Calculated properties

orthorhombic Y8P4Te3Se [Imm2, orthorhombic] was studied in DFT-r2SCAN, where its average nearest-neighbor distance around Se (CN = 6) equals 3.038 Å.
Within DFT-PBEsol, a neutral As-on-Cu antisite in BaCuAs [P63/mmc] (24-atom cell, from the pure elements) is found to have a formation energy E_f of -0.07 eV.
Within rev-vdW-DF2, neutral tungsten on the sulfur site (site 1 of 5) in trigonal Mo2WS5Te [P3m1, trigonal] (supercell size: 63 atoms, reference: pure elements) (remark: doubtful: it includes the strain energy of another functional's geometry) is found to have a formation energy E_f of 5.84 eV.
Within DFT-PBEsol, the (010) surface plane of monoclinic CrCuBaTe3 [P2_1/m, monoclinic] (thickness t = 4.2 Å) is found to have a total magnetic moment per atom of 0.50 μB/atom.
rhombohedral Sc3Y3MgSe8 [R-3m, rhombohedral] was studied in TM, where its DOS near EF (about ±0.4 eV) equals 0.315 states/eV per atom.
tetragonal SnRu2Mg2 [P4/mbm, tetragonal] was studied in PBEsol+DMFT, where its highest long-lived on-site d-electron moment in the paramagnetic (PM) phase equals 0.209 μB, its max. instantaneous d moment equals 1.413 μB and its quasi-particle mass in units of the bare band mass equals 1.282.
A two-dimensional (2D) nanosheet of In8Te5SeS2 was studied in DFT-PBEsol, where its mixing enthalpy ΔH_mix with respect to In4Se3S and In4Te3S in the same 2D structure equals 0.094 meV atom⁻¹.
Within DFT-r2SCAN, the (010) surface of BaMgO2 [Pnma] (6.9 Å film) (remark: doubtful: the cells may differ in a second way, such as a distortion that only some of them made, so their differences needn't come from the stated change) is found to have an electron affinity χ of 2.17 eV.
Experimentally, LaSb (Fm-3m) has a volume of 33.93 Å³/atom (diffraction). Within optB86b-vdW, LaSb [P4/mmm] is found to have a V/N of 29.7 A^3/atom.
Within DFT-PBEsol, the (100) surface of TiMo3 [Cmmm] (9.4 Å film) is found to have a DOS near EF (about ±0.2 eV) of 1.274 states/eV per atom.
Within DFT-r2SCAN, cubic InIrY4 [F-43m, cubic] is found to have a DOS near EF (about ±0.4 eV) of 0.770 states/eV per atom.
thiospinel Rh2FeS4 was studied in PBEsol+DMFT, where its highest long-lived on-site d-electron moment in the paramagnetic (PM) phase equals 0.918 μB, its max. instantaneous d moment equals 2.031 μB and its quasi-particle mass in units of the bare band mass equals 1.612.